cubic calcium thorium phosphide CaTh3P4 in Pm-3m, no. 221 by r²SCAN → least plasma energy over polarisations 4.17 eV, ratio of the second-greatest to the greatest of the three principal plasma energies 1, share of sunlight that a flat surface absorbs 62 %, transmittance of daylight through a film 200 nm thick 1 %, plasmonic quality −ε1/ε2 at 555 nm 0.00, reflectance at 555 nm 30 %
cubic intermetallic CaNbPd6 in Fm-3m, no. 225 by PBEsol → volume 16 Å³ per atom
trigonal Sc4TiTaMo4C10 in P-3m1, no. 164 by r²SCAN → net magnetic moment 0.0 μB per atom
tetragonal neodymium bismuth hafnium oxide Nd2BiHfO4 in P4/mmm, no. 123 by r²SCAN → bulk modulus 106 GPa
NdAsSe in Pnma by r²SCAN → density 6.76 g/cm³, energy above competing phases 27 meV/atom
trigonal cesium potassium phosphide CsK2P in P-3m1, no. 164 by r2SCAN+rVV10 → shear modulus 7 GPa, Young's modulus 19 GPa
orthorhombic lead iron oxide PbFe2O4 in Ama2, no. 40 by r2SCAN+U → density 5.84 g/cm³, energy above competing phases 46 meV/atom
HgBe4I10 in P1, temperature: 300 by HSE06 → lattice thermal conductivity along c at 300 K by the Boltzmann equation in HSE06 0.27 W/(m K)
n = 2 Ruddlesden–Popper Sr3Ti2O7 by r²SCAN → static dielectric constant 132 [expt.: static permittivity 57.9 (ceramic, at 2.5 GHz)]
monoclinic Pb2Te7O16 in C2, no. 5 by PBE0 → calculated band gap 4.8 eV
scheelite LuVO4 by HSE06 → volume 11 Å³ per atom [expt.: LuVO4 (I41/amd): volume 12.80 Å³/atom (298 K, diffraction)]
orthorhombic zinc tin oxide ZnSnO2 in Pca21, no. 29 by r2SCAN+rVV10 → net magnetic moment 0.0 μB per atom
MgZn4O5 in I-4 by r²SCAN → bulk modulus 144 GPa
orthorhombic NaCa2Ga2N2F in Cmcm, no. 63 by r²SCAN → shear modulus 44 GPa, Young's modulus 109 GPa
hexagonal Ca2(O2)F2 in P63/mmc, no. 194 by r2SCAN+rVV10 → calculated band gap 4.2 eV
spinel ZnCo2O4, temperature: 300, grain: 1000 by r²SCAN → lattice thermal conductivity along c at 300 K by the Boltzmann equation in r2SCAN 57.68 W/(m K)
Bi2OS2 in P4/nmm by r²SCAN → shear modulus 27 GPa, Young's modulus 71 GPa
rhombohedral calcium titanium oxide CaTiO3 in R3c, no. 161 by DD-r2SCANH → calculated band gap 4.9 eV [expt.: CaTiO3 (Pnma): band gap 3.6 eV (approximate)]
Nb2Mo2C3 in C2/c by r²SCAN → density 8.15 g/cm³, cohesive energy 7.08 eV/atom, states at Fermi level 0.364 per eV per atom
orthorhombic scandium oxide Sc4O3 in Cmmm, no. 65 by PBEsol → density 4.34 g/cm³, energy above competing phases 3 meV/atom, states at Fermi level 0.52 per eV per atom
rhombohedral ordered Zr0.25Ti0.75C in R-3m, no. 166 by r²SCAN → density 5.40 g/cm³, energy above competing phases 53 meV/atom, cohesive energy 7.21 eV/atom, states at Fermi level 0.13 per eV per atom
cubic calcium indium oxide CaIn2O4 in Fd-3m, no. 227 by r²SCAN → lattice thermal conductivity in its best direction at 300 K by the Boltzmann equation in r2SCAN 14.71 W/(m K)
tetragonal Nb2Si3As in P4/nmm, no. 129 by r²SCAN → density 6.01 g/cm³, cohesive energy 5.46 eV/atom, states at Fermi level 0.298 per eV per atom
beta-MnO2 in P42/mnm by r2SCAN+U → net magnetic moment 0.0 μB per atom